Calculated properties

Compound  Space group  System  Functional  Remark  Result  observed
Ba2SrIn2O6  C2/c  -  HSE06  -  calculated band-gap energy 4.0 eV  -
SrSn  Cmcm  neutral Sr vacancy  r²SCAN  -  change in net spin moment caused by a single vacancy 0.00 Bohr magnetons  -
Hf3NbFe4Sn4  P-43m  H at an interstitial site  r²SCAN  in a cell of 12 atoms  binding energy of a single interstitial H atom 0.02 eV; ΔV on adding one H atom 0.1 Å3  -
K7La5H2O10  C2/m  gap: HSE06, wavelength: 589, thickness: 500  r2SCAN with independent particles and HSE06's gap, at 589 nm  -  refractive index at 589 nm (for photon energies below the direct gap) 1.84; double refraction at 589 nm (if that is longer than the direct-gap wavelength) 0.084  -
gallium(III) arsenate (GaAsO4)  C2221  (110) surface plane  band alignment in G0W0 (on r2SCAN's bands)  about 0.4 eV more on a face of like energy  ionization energy (G0W0) 10.90 eV; depth of the G0W0 conduction band minimum below the vacuum level at the most stable surface 4.19 eV  -
NdCu3Ni4O12  R-3  -  r²SCAN  4f moments left out  maximum on-site magnetic moment 0.88 Bohr magnetons; volume magnetization μ0M 0.00 T; unsigned degree of spin polarisation at EF 0.00 %; energy by which FM order is favored over the best competing order -54 meV per magnetic atom  -
Hf6C2N5  R-3m  spin-restricted  r²SCAN  -  density 12.27 g/cm3; cohesive energy (E_coh) 7.58 eV per atom; total density of states (TDOS) at EF 0.101 per eV per atom  -
AgMgGaSe3  Cm  Se vacancy  the study of a defect in DD-RSH-CAM (with r2SCAN+rVV10's lattice and size correction)  -  distance of the deepest anion-vacancy transition level from the closest band edge in DD-RSH-CAM 0.56 eV; donor level below the CBM (DD-RSH-CAM) 1.32 eV  -
SnSiO3  P2/c  -  r²SCAN  -  magnetic moment 0.0 μ_B/atom  -
ScWN3  I4/m  -  r²SCAN  -  magnetic moment 0.0 μ_B/atom  -
K3Al2SbTe3  C2  -  HSE06+D3  -  calculated minimum direct band gap 2.30 eV; calculated Eg^SOC 2.20 eV; density 3.75 g/cm3; energy above the convex hull of competing phases 56 meV atom⁻¹  -
V2SiO5  Fddd  -  r2SCAN+U  -  density 3.88 g/cm3; energy above the convex hull of competing phases -11 meV atom⁻¹  -
Zr3Bi2P2  R-3m  -  r2SCAN+D4  -  compression modulus 49 GPa  -
Sr3Mg2As2Se2  R-3m  -  r2SCAN+rVV10  -  magnetic moment 0.0 μ_B/atom  -
CuAlCl4  P-42c  -  HSE06  -  calculated minimum direct band gap 4.53 eV; density 2.41 g/cm3; energy above the convex hull of competing phases -37 meV atom⁻¹  optical gap 4.39 eV (powder, diffuse reflectance)
monoclinic copper monoxide  C2/c  -  r2SCAN+U+rVV10  -  energy by which FM order is favored over the best competing order -41.7 meV per magnetic atom  -
MgCd2O3  Cmc21  (010) surface plane  r²SCAN  -  surface energy 1.1 J/m^2  -
ordered Ge0.5Si0.5O2  I-4  -  HSE06  -  calculated band-gap energy 6.8 eV  -
lanthanum metal (La)  C2/m  -  r2SCAN+rVV10  -  atomic volume 37 Å³ per atom  La (Fm-3m): volume 37.13 Å³/atom (diffraction)
CoCu3Al4  P4/mmm  -  r²SCAN  -  formation energy per atom -0.3 eV per atom  -
GdNi3  P3m1  -  r²SCAN  -  formation energy per atom -0.3 eV per atom  -
CsPd2Sb  Pmmn  -  r2SCAN+rVV10  -  formation energy per atom -0.5 eV per atom  -
Bi3Ga5O12  Ia-3d  -  r2SCAN+rVV10  -  atomic volume 12 Å³ per atom  -
Na4Sn3GeP4  P3m1  -  r2SCAN+rVV10  -  atomic volume 24 Å³ per atom  -